DFT results

Compound & Space group & Case & Method & Remark & Result & expt. \\
\hline
InBPSb & R3m, rhombohedral & - & PET-OMat-S (machine-learned potential) & - & Hill-averaged shear modulus G$_H$ 41.87 GPa; Young's modulus (Voigt–Reuss–Hill average) 104.2 GPa; C11 125.6 GPa; C12 35.38 GPa; C13 32.93 GPa; C33 159.3 GPa & - \\
BAl5N5P & P3m1 & +1.6% uniaxial strain along [0001] & PET-OMat-S (machine-learned potential) & - & total energy per atom referenced to zero strain 2.932 meV atom⁻¹; longitudinal stress in uniaxial tension (+) or compression (−) 5.336 GPa & - \\
ZnI$_2$ (zinc iodide) & - & freestanding sheet & PET-OMat-S (machine-learned potential) & - & min. optical phonon freq. at Γ (imag. as negative) 43.21 1/cm & - \\
InGa$_2$AlO$_6$ & Cm, monoclinic & (010)-plane biaxial strain: +1% & DFT (PBE) & - & theoretical direct gap E$_g$,dir 2.088 eV & - \\
TaMo & Cmmm & on the lattice of WMo & DFT (PBE) & - & D(E) averaged from about 0.2 eV below to about 0.2 eV above E$_F$ 0.645 states/eV per atom; mean Fermi velocity ⟨v$_F$⟩ 7.175 10⁵ m/s & - \\
AuAgZn$_6$ & R$\bar{3}$m, rhombohedral & at 2.5 GPa & DFT (PBE) & - & volume strain ε$_V$ -2.636 % & - \\
Ga$_3$Al$_2$InN$_3$P$_3$ & P31m, trigonal & (11$\bar{2}$0)-plane biaxial strain: +3% & DFT (LDA) & - & atomic volume 16.2 Å³ per atom & - \\
In$_5$Bi$_3$ & I4/mcm, tetragonal & uniaxial strain ∥ [110]: -1.5% & DFT (PBE) & - & atomic volume 29.5 Å³ per atom & - \\
FePtNi$_6$ & P4/mmm, tetragonal & (001)-plane biaxial strain: -1.5% & EAM (force field) & - & total energy per atom referenced to zero strain 2.782 meV atom⁻¹; average in-plane stress (tensile positive) -2.787 GPa & - \\
AgInV2O6 & P4/mmm & - & DFT (PBEsol) & - & ΔE$_f$ -1.71 eV per atom & - \\
SnSiGe$_2$ & I$\bar{4}$2d, tetragonal & (001)-plane biaxial strain: -1% & HSE06@PBE & - & theoretical direct gap E$_g$,dir 1.082 eV & - \\
Sn$_2$BiTaO$_6$ & Amm2, orthorhombic & - & r2SCAN+rVV10 & - & theoretical E$_{gap}$ 2.57 eV & - \\
TiTa2NbC4 & P2/m & - & r2SCAN+rVV10 & - & theoretical E$_{gap}$ 0.00 eV & - \\
NbMoS$_4$ & - & freestanding sheet & BLYP & - & D(E) averaged from about 0.2 eV below to about 0.2 eV above E$_F$ 0.516 states/eV per atom & - \\
In$_3$PAs$_2$ & Pmm2, orthorhombic & (001)-plane biaxial strain: -1% & MACE-MPA-0 (machine-learned potential) & - & total energy per atom referenced to zero strain 1.137 meV atom⁻¹; average in-plane stress (tensile positive) -0.640 GPa & - \\
HfTi$_6$N$_7$ & I4/mmm, tetragonal & (001)-plane biaxial strain: -1% & DFT (r2SCAN) & - & atomic volume 9.7 Å³ per atom & - \\
ReTe$_2$ (rhenium ditelluride) & P6$_3$/mmc, hexagonal & - & DFT (LDA) & - & D(E) averaged from about 0.2 eV below to about 0.2 eV above E$_F$ 0.854 states/eV per atom & - \\
HfCoPtSi2 & Cmme & on the lattice of HfCoNiSi2 & SCAN & - & theoretical E$_{gap}$ 0.00 eV & - \\
Ta3Si3C5 & Cm & +1% biaxial strain in the (001) plane & DFT (PBEsol) & - & D(E) averaged from about 0.4 eV below to about 0.4 eV above E$_F$ 0.200 states/eV per atom; total energy per atom referenced to zero strain 3.589 meV atom⁻¹; average in-plane stress (tensile positive) 5.384 GPa & - \\
ZrTi2O6 & C2 & - & DFT (PBE) & - & ΔE$_f$ -3.05 eV per atom & - \\
IrCoAl$_2$ & P2$_1$, monoclinic & - & DFT (PBEsol) & - & D(E) averaged from about 0.2 eV below to about 0.2 eV above E$_F$ 0.625 states/eV per atom & - \\
MoB (molybdenum monoboride) & I4$_1$/amd, tetragonal & - & DFT (PBEsol) & - & D(E) averaged from about 0.2 eV below to about 0.2 eV above E$_F$ 0.333 states/eV per atom & - \\
LaSe (lanthanum monoselenide) & Fm$\bar{3}$m, cubic & fixed LaTe cell & DFT (PBEsol) & - & C44 17.26 GPa; ν$_{VRH}$ 0.202; polycrystalline P-wave velocity 3.301 km/s; transverse sound velocity v$_t$ of the polycrystalline aggregate 2.018 km/s; θ$_D$ from the mean sound velocity 207.6 K & unstrained LaSe (Fm-3m): Debye temperature 231 K (calorimetric, low-temperature specific heat) \\
RuMo & P4/mmm, tetragonal & - & DFT (PBE) & - & density 11.07 g/cm^3; mean nearest-neighbour (NN) spacing 2.743 angstrom; lattice parameter a 2.778 angstrom; unit-cell edge length c 3.831 angstrom; average of the 8 shortest interatomic distances from the Ru site 2.743 angstrom & - \\
Sc6Os7Ni16 & Fm-3m & - & DFT (PBE) & - & atomic volume 14.1 Å³ per atom & - \\
GeSb$_2$Te$_4$ (GST124) & - & freestanding sheet, strained +1% along both in-plane axes & PBEsol+SOC & doubtful & WF 4.59 eV & - \\
TiO2 & Pnma & +3% biaxial strain in the (001) plane, other dimensions held & Buckingham (force field) & doubtful: it relaxed to a cell whose proportions differ from the given one's by over 8% & total energy per atom referenced to zero strain 24.92 meV atom⁻¹; average in-plane stress (tensile positive) 7.277 GPa & - \\
WMoS$_4$ & P$\bar{6}$m2, hexagonal & (0001)-plane biaxial strain: +3% & PBE0@PBE & - & theoretical E$_{gap}$ 1.52 eV & unstrained WMoS4 (alloy, P63/mmc): band gap 1.4 eV (photoluminescence at ambient conditions) \\
Cs3Sr & Pm-3m & on the lattice of Rb3Sr & MACE-MPA-0 (machine-learned potential) & - & Hill-averaged shear modulus G$_H$ 1.97 GPa; Young's modulus (Voigt–Reuss–Hill average) 4.90 GPa; C11 4.72 GPa; C12 2.43 GPa; C44 2.83 GPa; ν$_{VRH}$ 0.244 & - \\
RhCoAl$_2$ & P4/mmm, tetragonal & - & DFT (r2SCAN) & without LO-TO splitting & maximum zone-center phonon frequency (no LO-TO splitting) 433 1/cm & - \\
AgAl4 & P-6m2 & +1% biaxial strain in the (11-20) plane & PET-MAD-S 1.6 (machine-learned potential) & - & total energy per atom referenced to zero strain 1.294 meV atom⁻¹; average in-plane stress (tensile positive) 1.297 GPa & - \\
cubic perovskite strontium hafnate & - & - & DFT (r2SCAN) & - & theoretical E$_{gap}$ 4.36 eV & band gap 6.1 eV (cubic perovskite) \\